Computed values

At the HSE06 level, a HgNaSe(010) slab (C2/m) (8.0 Å thick) shows a theoretical smallest direct gap of 2.656 eV.
According to HISS+SOC, a CuScBaTe3(001) slab (P21/m) (9.2 Å thick) has a theoretical smallest direct gap of 1.769 eV.
At the PBEsol level, a SnCaBa(010) slab (Pnma) (7.9 Å thick) (remark: doubtful: the gap is so narrow that the bands may be crossed or inverted) shows a theoretical smallest direct gap of 0.033 eV.
According to HISS, an ordered K2.5Li0.5Sb(11-20) slab (R-3m) (11.9 Å thick) has a theoretical smallest direct gap of 0.892 eV.
According to HSE06, a Bi2Mg3(0001) slab (R-3c) (17.2 Å thick) has a theoretical smallest direct gap of 0.743 eV.
According to r2SCAN+D3(BJ), an In5NP3As(010) slab (Cm) (4.0 Å thick) has a theoretical smallest direct gap of 2.108 eV.
According to LDA, an InZnCsP2(010) slab (C2/m) (8.3 Å thick) has a theoretical smallest direct gap of 0.596 eV.
At the optB86b-vdW level, WZrBaN4 (P21/m) shows a theoretical smallest direct gap of 1.882 eV.
According to WC, an AlGaNP(11-20) slab (P3m1) (5.2 Å thick) has a theoretical smallest direct gap of 1.259 eV.
According to OFR2, a 2D sheet of Ge4SSe2Te (Pm) (layer count 3) has a theoretical smallest direct gap of 1.011 eV.
At the HISS level, the (100) surface of Zn5S4Te (I-4) (17.4 Å film) shows a theoretical smallest direct gap of 3.100 eV.
At the PBEsol level, a MgBa2H6(111) slab (Fm-3m) (9.2 Å thick) shows a theoretical smallest direct gap of 2.735 eV.
At the HSE06 level, a Nb2CaO6(010) slab (C2/m) (7.6 Å thick) shows a theoretical smallest direct gap of 5.289 eV.
According to HSE06, LaSeO3F (P-1) has a theoretical smallest direct gap of 5.927 eV.
According to r2SCAN, a (010)-oriented film of ordered GaP0.5As0.5 (t_film ≈ 14 Å, surface ∥ parent {11-20}_hex, Sb replacing the outermost As) has a theoretical smallest direct gap of 1.019 eV.
According to HSE12, a ZnCu2SiO4(010) slab (C2/m) (4.2 Å thick) has a theoretical smallest direct gap of 2.048 eV.
According to N12-SX, Tl2FrCl3 (I4/mmm) has a theoretical smallest direct gap of 4.191 eV and a hole mass (harmonic mean over directions) of 0.839 m_e.
At the HSE06 level, antifluorite K2Po shows a theoretical smallest direct gap of 2.328 eV.
According to HSE06, Pb5S3SeTe (Imm2) has a theoretical smallest direct gap of 0.678 eV and a hole mass (harmonic mean over directions) of 0.131 m_e.
At the r2SCAN level, a Cu2LiKBr4(001) slab (I222) (8.3 Å thick) shows a theoretical smallest direct gap of 2.707 eV.
At the PBEsol+D3(BJ) level, the (100) surface of CdZnSSe (Pmn21) (8.1 Å film) shows a theoretical smallest direct gap of 2.120 eV. In the lab, Cd0.5Zn0.5S0.5Se0.5 (wurtzite, P63mc) shows a band gap of 2.45 eV (film, 300 K, optical transmission).
At the TM level, a PbNiTh(110) slab (F-43m) (13.9 Å thick) (remark: doubtful: the gap is so narrow that the bands may be crossed or inverted) shows a theoretical smallest direct gap of 0.165 eV.
According to HISS, a Na2CN2(010) slab (C2/m) (4.9 Å thick) has a theoretical smallest direct gap of 4.296 eV.
According to HSE06+D3, InSe2 (C2/m) has a theoretical smallest direct gap of 1.376 eV.